crystal & symmetry & case & experimental value & method & remark & result \\
\hline
B2 LiTl(110) surface & - & 21.7-Å-thick slab & - & HSE06 & doubtful: it includes the strain energy of another functional's geometry & specific surface energy 0.56 J m-2 \\
ordered Sn0.5Ge0.5InP2 & Fmm2 & neutral Ge vacancy, calculated in a cell of 32 atoms & - & SOGGA & - & N(E) within ~0.4 eV of EF 0.158 states/eV per atom \\
calcium pyroantimonate (Ca2Sb2O7) & Imma & Sn dopant on a Sb site (site 1 of 2), substituted fraction x = 1/8 & undoped Ca2Sb2O7 (Imma): band gap 3.6 eV (powder) & M06-2X & - & calculated largest energy gap near the Fermi level 3.561 eV; net spin magnetization integrated over the cell 1 Bohr magnetons; maximum spin magnetic moment on a single atom 0.408 Bohr magnetons \\
Sc3ZnAl2(101) surface & P4/mmm & 12.5-Å-thick slab & - & HSE06 & - & work function Φ 3.77 eV \\
HfV2WN2 & P4mm & - & - & r2SCAN & - & N(E) within ~0.2 eV of EF 0.529 states/eV per atom \\
Ca3Ni2Sn4 & C2/m & - & - & BEEF-vdW & - & calculated band gap 0.00 eV \\
PtCu2(10-10) surface & P-3m1 & 6.9-Å-thick slab & - & r2SCAN+D3(BJ)-ATM+SOC & - & specific surface energy 2.14 J m-2 \\
Ga2PAs & - & (110) film, about 10 Å thick, with Sb for the outermost As & - & HISS & - & calculated minimum direct energy gap 1.364 eV \\
Sc2Rh5P2 & P4/mmm & neutral P vacancy, calculated in a cell of 36 atoms & - & HSE06 & - & N(E) within ~0.4 eV of EF 0.431 states/eV per atom \\
chalcopyrite silver aluminum ditelluride & - & - & volume 29.31 Å³/atom (diffraction) & PBEsol & - & mean atomic volume 29.8 A^3/atom \\
BaAuZn2Ge & I4mm & neutral Zn-on-Ge antisite defect, calculated in a cell of 25 atoms & - & HSE06 & - & N(E) within ~0.4 eV of EF 0.321 states/eV per atom \\
CdSiN2 & I-42d & (110) surface, 16.9 Å film & - & PET-OMAD-S (machine-learned potential) & - & specific surface energy 1.90 J m-2 \\
CrIr5 & P-62m & - & - & PBEsol & - & lowest optical-branch frequency at the BZ center (negative for an imaginary mode) 130.5 cm^-1 \\
EuZnAl3 & F222 & - & - & vdW-DF-cx+U+SOC & - & net magnetic moment μ 1.40 Bohr magnetons per atom \\
Ti2N2O & Cmc21 & - & - & LDA & - & lowest optical-branch frequency at the BZ center (negative for an imaginary mode) 87.79 cm^-1 \\
TaMo6 & R-3m & - & - & EAM (force field) & without LO-TO splitting & highest phonon wavenumber at q = 0 (without LO–TO splitting) 248 cm^-1 \\